First-principles data

At the DFT-r2SCAN level, Ti3La2Rb2O10 (space group I4/mmm) shows a volume of 13.7 Å³ per atom.

According to DFT-r2SCAN, titanite (TiCaSiO5) (space group C2/c) has a volume of 11.5 Å³ per atom. Experiment gives it a volume of 11.43 Å³/atom (diffraction).

At the r2SCAN+U+rVV10 level, NbFeCl6 (space group P-1) shows a volume of 22.4 Å³ per atom.

At the GW (G0W0@r2SCAN) level, wurtzite BeTe (start: r²SCAN) shows a calculated band gap of 3.43 eV. Experimentally, BeTe (F-43m) has a band gap of 2.8 eV.

At the r2SCAN+rVV10 level, chalcopyrite InCuS2 (space group I-42d) shows a shear modulus of 26 GPa and a Young's modulus of 71 GPa.

At the DFT-r2SCAN level, Co2O4H (space group P2/m) shows a volume of 7.5 Å³ per atom.

According to r2SCAN+rVV10, WVCa2O6 (space group P21/c) has a formation energy of -2.96 eV per atom.

According to DFT-r2SCAN, Pt8B (space group Fm-3m) has a shear modulus of 28 GPa and a Young's modulus of 82 GPa.